DFT results

[MPB, on r²SCAN with the gap of G0W0@r²SCAN] alpha-quartz GeO2 in P3121, gap: G0W0: minimum wavelength for anomalous GVD in a waveguide = 621 nm
[r²SCAN+rVV10] rhombohedral SmThN2 in R-3m, #166, (10-17) slab: γ_surf = 1.62 J m⁻²
[r²SCAN+U] triclinic NaCa3MgFeSi4O14 in P1, #1: modulus of rigidity = 35 GPa, modulus of elasticity = 92 GPa
[HSE06] tetragonal Hf3GeO8 in I-42m, #121 (remark: without LO-TO splitting): ω_max(Γ) = 781 cm-1
[r²SCAN+rVV10] Sm(CO3)(OH) in P212121 (remark: 4f moments left out): net magnetization = 0.00 μ_B/atom
[r2SCAN] cubic CuSn4S8 in F-43m, #216: inverse absorption coefficient α⁻¹ at 30.4 nm from time-dependent density functional theory = 63.5 nm, inverse absorption coefficient α⁻¹ at 58.4 nm from time-dependent density functional theory = 22.7 nm, TD-DFT reflectivity R at λ = 30.4 nm = 0.15 %, TD-DFT reflectivity R at λ = 58.4 nm = 6.2 %
[r2SCAN] cubic Sc4Ag3Ga in Im-3m, #229: V/N = 19.7 Å^3/atom
[r2SCAN] tetragonal Tc2Al in I4/mmm, #139, (105) slab: vacuum work function = 4.38 eV
[r²SCAN+rVV10] InSiTe in R-3m: net magnetization = 0.00 μ_B/atom
[HSE06] spinel CuInSnS4 in Imma, #74: a-axis lattice thermal conductivity at 300 K (BTE, HSE06) = 2.81 W/(m·K), phononic thermal conductivity κph parallel to the crystallographic b axis at 300 K from the BTE at the HSE06 level = 1.88 W/(m·K), κL along c at 300 K (HSE06, phonon BTE) = 2.58 W/(m·K), thermal-conductivity-weighted median phonon mean free path at 300 K from HSE06 BTE calculations = 43.2 nm, Tr(κL)/3 of the isotope-pure crystal at 300 K from the phonon Boltzmann equation with HSE06 = 2.43 W/(m·K), proportion of heat-carrying phonon scattering due to 4-phonon interactions at 300 K (Peierls-Boltzmann equation, HSE06 hybrid functional) = 13.1 %
[r2SCAN] VWMnCo9 in R3m: V/N = 11.4 Å^3/atom
[phonons at Γ and the response to a field (r²SCAN)] orthorhombic KAlSb4 in Pnma, #62: static relative permittivity supplied to AMSET = 12.8, effective polar optical phonon energy = 15 meV
[r2SCAN] orthorhombic PrRe2Si2 in Imma, #74: calculated density = 10.39 g cm⁻³, formation energy ΔEcp relative to the most competing phases = -29 meV/atom, electronic DOS g(EF) = 0.30 per eV per atom
[r2SCAN] cubic Ca2Nb2O7 (calcium pyroniobate) in Fd-3m, #227 (remark: without LO-TO splitting): ω_max(Γ) = 878 cm-1
[r2SCAN] BaCuScS3 in Cmcm, (011) surface: γ_surf = 0.57 J m⁻²
[r²SCAN+rVV10] orthorhombic Bi2TeSe2 in Pnma, #62: calculated density = 7.63 g cm⁻³, formation energy ΔEcp relative to the most competing phases = 40 meV/atom, E_coh = 2.93 eV atom⁻¹ [experiment: Bi2TeSe2 (skippenite, R-3m): density 7.94 g/cm³ (calculated from X-ray cell)]
[r2SCAN] NdMn6Ge6 in P6/mmm (remark: 4f moments left out; the magnetic order is undecided): net magnetization = 0.00 μ_B/atom
[r2SCAN] orthorhombic Au4Pb3 in Cmcm, #63: calculated density = 14.20 g cm⁻³, E_coh = 3.23 eV atom⁻¹, electronic DOS g(EF) = 0.38 per eV per atom
[r²SCAN+rVV10] tetragonal TlInTe2 in I4/mcm: bulk modulus K = 27 GPa [experiment: bulk modulus 19.4 GPa (tetragonal TlSe-type (B37), powder, high-pressure synchrotron XRD)]
[DD-r²SCANH with spin-orbit coupling] Sn4TeS3 in P-1: smallest vertical gap relative to the band gap Eg, both from DD-r2SCANH = 0.19 eV
[r2SCAN] Mn3Ni5 in Cmmm, (001) surface: γ_surf = 2.35 J m⁻²
[r²SCAN+rVV10, from the Fermi surface] tetragonal MgAu2 in I4/mmm, #139: mean plasma frequency = 8.18 eV
[r2SCAN] orthorhombic HgTl5Te2 in Pbam, #55: ΔHf = -0.24 eV atom⁻¹
[r2SCAN] Mo4Ni3 in P6/mmm: ΔHf = 0.04 eV atom⁻¹
[r2SCAN] orthorhombic Zr3BN in Cmcm, #63: relative spread of the superconducting gap over the Fermi surface (r2SCAN, with any SOC correction) = 68 %, r2SCAN London penetration depth λL in the clean limit, including any SOC correction = 77 nm, intrinsic coherence length ξ0 (r²SCAN, SOC-corrected where applicable) = 174 nm, λ × mean-squared phonon energy from r2SCAN (SOC correction included, if any) = 484 meV², r2SCAN logarithmically averaged phonon energy ħω_log, with the spin-orbit coupling correction if any = 23.7 meV, thermodynamic critical field Hc at 0 K = 19 mT
[r2SCAN] monoclinic InB3O6 in C2, #5: bulk modulus K = 93 GPa
[r2SCAN] hexagonal TaS2 (tantalum disulphide) in P6_3/mmc, #194: transport spin polarization (negative if minority spins dominate) = 16 %, smallest principal value of the plasma frequency tensor = 0.95 eV, plasma frequency maximized over polarization directions = 2.50 eV, product of bulk resistivity and electron mean free path = 31.2 10⁻¹⁶ Ω m², best-axis resistivity scaling figure of merit ρ0 × λ = 22.8 10⁻¹⁶ Ω m², (ρλ)_max (worst axis) = 117.4 10⁻¹⁶ Ω m²
[r2SCAN] tetragonal Nb2MnB2 in P4/mbm, #127: largest atom-resolved magnetic moment = 2.30 Bohr magnetons, μ0M = 0.00 T, absolute spin polarisation at the Fermi level = 0.00 %, energy gain of the FM state over the most stable alternative spin configuration = -14 meV per magnetic atom
[r2SCAN] hexagonal YPt4Ga6 in P-6m2, #187: calculated density = 11.52 g cm⁻³, formation energy ΔEcp relative to the most competing phases = 14 meV/atom, E_coh = 4.80 eV atom⁻¹, electronic DOS g(EF) = 0.35 per eV per atom
[r2SCAN] hexagonal TmMn6Ga2Sn4 in P6/mmm, #191, (10-10) slab: γ_surf = 1.01 J m⁻²
[r2SCAN] orthorhombic Tb2PdO4 in Cmce, #64 (remark: 4f moments left out): net magnetization = 0.00 μ_B/atom
[HSE06] triclinic CdGe2O5 in P-1, #2: calculated direct band gap = 3.76 eV, calculated density = 6.19 g cm⁻³, formation energy ΔEcp relative to the most competing phases = 12 meV/atom